{"formula": "Al6P3As2Sb", "sg": "Cm", "xc": "r²SCAN", "a [Å]": 13.28, "unit cell dimension b [Å]": 4.001, "lattice parameter c [Å]": 11.32}
{"formula": "VPt3S3Se5", "sg": "Cm, #8", "case": "substitutional N impurity at the S site (site 1 of 3), doped with 16.7% nitrogen", "xc": "rVV10", "a [Å]": 12.73, "unit cell dimension b [Å]": 3.613, "lattice parameter c [Å]": 12.70, "mean distance between the dopant and its 3 nearest neighbours [Å]": 2.166, "ΔV/V (per-atom volumes) [%]": -1.931}
{"formula": "KNaNb2O6", "sg": "Pm, #6", "case": "substitutional N impurity at the O site (site 1 of 6), substitution level 1/24", "xc": "r²SCAN", "a [Å]": 4.068, "unit cell dimension b [Å]": 3.958, "lattice parameter c [Å]": 7.945, "mean distance between the dopant and its 2 nearest neighbours [Å]": 2.032, "ΔV/V (per-atom volumes) [%]": 0.463}
{"formula": "Co2AuTe4", "sg": "I41/amd, #141", "case": "substitutional Se impurity at the Te site, substitution level 1/16", "xc": "r²SCAN", "a [Å]": 7.689, "lattice parameter c [Å]": 10.87, "mean distance between the dopant and its 4 nearest neighbours [Å]": 2.475, "ΔV/V (per-atom volumes) [%]": -1.158}
{"formula": "Ba2AgZn3Sn4", "sg": "P-4m2", "xc": "r²SCAN", "a [Å]": 4.770, "lattice parameter c [Å]": 11.37}
{"formula": "ZrNi4P2", "sg": "P42/mnm", "case": "Hf substituting for Zr, 1 in 4", "xc": "r²SCAN", "a [Å]": 6.889, "lattice parameter c [Å]": 3.542, "mean distance between the dopant and its 18 nearest neighbours [Å]": 2.918, "ΔV/V (per-atom volumes) [%]": -0.266}
{"formula": "HfSTe", "case": "substitutional Lu impurity at the Hf site (12-fold site) in a sheet, substitution level 1/12", "xc": "r²SCAN", "a [Å]": 3.767, "unit cell dimension b [Å]": 6.648, "vertical distance between the top and bottom atoms [Å]": 3.825, "mean distance between the dopant and its 2 nearest neighbours [Å]": 2.653, "relative variation of the area per atom [%]": 0.726}
{"formula": "Y3GeTe2", "sg": "C2/m", "case": "I substituting for Te (site 1 of 3), 1 in 12", "xc": "r²SCAN", "a [Å]": 7.443, "unit cell dimension b [Å]": 12.88, "lattice parameter c [Å]": 7.509, "mean distance between the dopant and its 6 nearest neighbours [Å]": 3.171, "ΔV/V (per-atom volumes) [%]": 0.160}
{"formula": "Hg2Zn3S4Se", "sg": "Cm, #8", "case": "substitutional Cl impurity at the S site (site 3 of 4), substitution level 1/20", "xc": "r²SCAN", "a [Å]": 13.30, "unit cell dimension b [Å]": 3.968, "lattice parameter c [Å]": 9.882, "mean distance between the dopant and its 4 nearest neighbours [Å]": 2.744, "ΔV/V (per-atom volumes) [%]": 1.251}
{"formula": "Al4PAsSb2", "sg": "Pmm2, #25", "case": "substitutional Se impurity at the P site, substitution level 1/4", "xc": "r²SCAN", "a [Å]": 4.199, "unit cell dimension b [Å]": 8.360, "lattice parameter c [Å]": 5.832, "mean distance between the dopant and its 4 nearest neighbours [Å]": 2.598, "ΔV/V (per-atom volumes) [%]": 0.886}
{"formula": "Pb7SnSe8", "sg": "P-1, #2", "xc": "r²SCAN", "a [Å]": 4.355, "unit cell dimension b [Å]": 9.739, "lattice parameter c [Å]": 11.53}
{"formula": "stannite Cu2CdGeSe4", "sg": "I-42m, #121", "case": "substitutional Pb impurity at the Cd site, substitution level 1/4", "xc": "r²SCAN", "a [Å]": 5.864, "lattice parameter c [Å]": 10.96, "mean distance between the dopant and its 4 nearest neighbours [Å]": 2.891, "ΔV/V (per-atom volumes) [%]": 2.017}
{"formula": "Cd4STe3", "sg": "Amm2, #38", "case": "substitutional Se impurity at the S site, substitution level 1/4", "xc": "r²SCAN", "a [Å]": 4.529, "unit cell dimension b [Å]": 9.072, "lattice parameter c [Å]": 12.79, "mean distance between the dopant and its 4 nearest neighbours [Å]": 2.715, "ΔV/V (per-atom volumes) [%]": 0.768}
{"formula": "RhPdCuIn", "sg": "F-43m, #216", "case": "substitutional Ag impurity at the Rh site, substitution level 1/8", "xc": "r²SCAN", "a [Å]": 6.218, "mean distance between the dopant and its 8 nearest neighbours [Å]": 2.744, "ΔV/V (per-atom volumes) [%]": 0.981}
{"formula": "Mg2AgGaTe4", "sg": "I-42m, #121", "case": "substitutional Al impurity at the Ga site, substitution level 1/4", "xc": "r²SCAN", "a [Å]": 6.434, "lattice parameter c [Å]": 12.46, "mean distance between the dopant and its 4 nearest neighbours [Å]": 2.631, "ΔV/V (per-atom volumes) [%]": 0.079}
{"formula": "rhombohedral BiAlO3", "sg": "R3c", "case": "Sb substituting for Bi, 25% Sb", "xc": "HSE06", "a [Å]": 5.377, "lattice parameter c [Å]": 13.50, "mean distance between the dopant and its 6 nearest neighbours [Å]": 2.415, "ΔV/V (per-atom volumes) [%]": 1.305}
{"formula": "Ti4AlN3 MAX phase", "case": "substitutional Au impurity at the Al site, doped with 16.7% gold", "xc": "r²SCAN", "a [Å]": 2.989, "lattice parameter c [Å]": 23.44, "mean distance between the dopant and its 12 nearest neighbours [Å]": 2.926, "ΔV/V (per-atom volumes) [%]": 0.385}
{"formula": "In3Ga5N4As4", "sg": "P3m1", "xc": "r²SCAN", "a [Å]": 3.701, "lattice parameter c [Å]": 24.82}
{"formula": "CoRh2S4", "sg": "Fd-3m, #227", "case": "substitutional As impurity at the S site, doped with 6.25% arsenic", "xc": "PBEsol", "a [Å]": 9.535, "mean distance between the dopant and its 4 nearest neighbours [Å]": 2.358, "ΔV/V (per-atom volumes) [%]": 0.654}
{"formula": "VNiSi", "sg": "P3m1, #156", "xc": "r²SCAN", "a [Å]": 3.799, "lattice parameter c [Å]": 9.742}
{"formula": "AlB2-type YB2", "case": "substitutional Pt impurity at the Y site, substitution level 1/18", "xc": "PBEsol", "a [Å]": 3.247, "lattice parameter c [Å]": 3.814, "mean distance between the dopant and its 12 nearest neighbours [Å]": 2.681, "ΔV/V (per-atom volumes) [%]": -1.899}
{"formula": "Lu5Si3", "sg": "P63/mcm, #193", "case": "substitutional As impurity at the Si site, doped with 8.33% arsenic", "xc": "r²SCAN", "a [Å]": 8.189, "lattice parameter c [Å]": 6.114, "mean distance between the dopant and its 11 nearest neighbours [Å]": 3.117, "ΔV/V (per-atom volumes) [%]": -0.204}
{"formula": "Ni9Al2Ga", "sg": "P4/mmm", "xc": "r²SCAN", "a [Å]": 3.530, "lattice parameter c [Å]": 10.59, "ρ_calc [g/cc]": 8.202, "average nearest-neighbour interatomic distance [Å]": 2.493, "mean interatomic distance between gallium and its 12 nearest neighbouring atoms [Å]": 2.500}
{"formula": "AgZn2GaSe4", "sg": "I-42m", "xc": "r²SCAN", "a [Å]": 5.826, "lattice parameter c [Å]": 11.20, "experimental value": "a = 5.724, c = 11.337 Å (polycrystal, powder X-ray diffraction)"}